Calculated properties

When tetragonal CuSiSb2 [P4/mmm] is calculated with DFT (PBE) (remark: without LO-TO splitting), the top zone-centre optical mode is 109 1/cm.
When a sheet of Bi2As2SeTe2S3 is calculated with PBE+D4, the calculated Eg^dir is 0.811 eV.
When orthorhombic PdS2 [Pbca] is calculated with rVV10, the mean atomic volume is 19.8 A^3/atom. In the lab, it shows a volume of 18.99 Å³/atom (diffraction).
We ran DFT (PBEsol) on monoclinic ordered TiTa0.5Nb0.5O4 [Pm] (under biaxial strain of +2.4% in the (100) plane) and found that its mean atomic volume is 11.2 A^3/atom.
When Ti3In2Ga3 [P-6m2] is calculated with PET-OMat-S (machine-learned potential) (remark: without LO-TO splitting), the top zone-centre optical mode is 259 1/cm.
We ran DFT (PBEsol) on orthorhombic ordered In0.75Ga0.25Te0.5Se0.5 [F222] (uniaxial strain ∥ [001]: +2%) and found that its mean atomic volume is 27.7 A^3/atom.
When monoclinic ordered Ga0.5Al0.5P [P2/m] is calculated with DFT (PBEsol) (remark: without LO-TO splitting), the top zone-centre optical mode is 464 1/cm.
When orthorhombic Cu4NbTi [Amm2] is calculated with PET-OMat-S (machine-learned potential), the mean atomic volume is 13.8 A^3/atom.
We ran DFT (PBEsol) on an isolated sheet of ordered Hf0.5Zr0.5NbSe4 (in the unit cell of HfZrTi2Se8) and found that its density of states within about 0.2 eV of the Fermi energy is 0.437 states/eV per atom.
When BaSrTi2O6 [P4mm] (+1.6% biaxial strain in the (001) plane, other dimensions held) is calculated with DFT (r2SCAN), the calculated Eg^dir is 2.250 eV. In the lab, BaSrTi2O6 (alloy, Pm-3m) shows a smallest direct gap of 3.96 eV (film, optical transmittance).
When orthorhombic HfSiO4 [Fmmm] is calculated with HSE06@PBE, the calculated Eg is 5.90 eV. Experiment gives HfSiO4 (amorphous) a band gap of 6.0 eV.
When cubic CrBaO3 [Pm-3m] (in the unit cell of BaMoO3) is calculated with DFT (r2SCAN), the magnetic moment is 0.40 Bohr magnetons per atom.